When HfMoCO [P3m1] (on the lattice of HfMoCN) is calculated with r2SCAN, the basal-plane resistivity due to electron-phonon scattering at 300 K is 57.44 micro-ohm cm, the phonon-limited electrical resistivity ρc at 300 K is 662.1 micro-ohm cm and the 300 K electron mean free path is 3.613 nm.
We ran PBEsol on tetragonal C2 Hf1 Ta1 [P4/mmm, No. 123] (m/n superlattice, m = 1, n = 1) and found that its mean ρ0 × λ over crystal directions is 9.680 10⁻¹⁶ Ω m², its ρ0λ within the basal plane is 10.11 10⁻¹⁶ Ω m², its ρλ figure of merit for c-axis transport is 8.929 10⁻¹⁶ Ω m², its isotropic Poisson ratio (VRH) is 0.200, its vL (polycrystal) is 6.552 km s⁻¹ and its transverse wave speed cT in a polycrystalline solid is 4.013 km s⁻¹.
When tetragonal rutile SnO2 (+1% [001] uniaxial strain) is calculated with HSE06@PBE, the calculated band-gap energy is 2.65 eV. Experiment gives unstrained SnO2 (tetragonal, P42/mnm) a band gap of 3.6 eV.
We ran MACE-MPA-0 (machine-learned potential) on Nb [Im-3m] and found that its volume is 18.2 Å^3/atom. As measured, it has a volume of 18.07 Å³/atom (diffraction).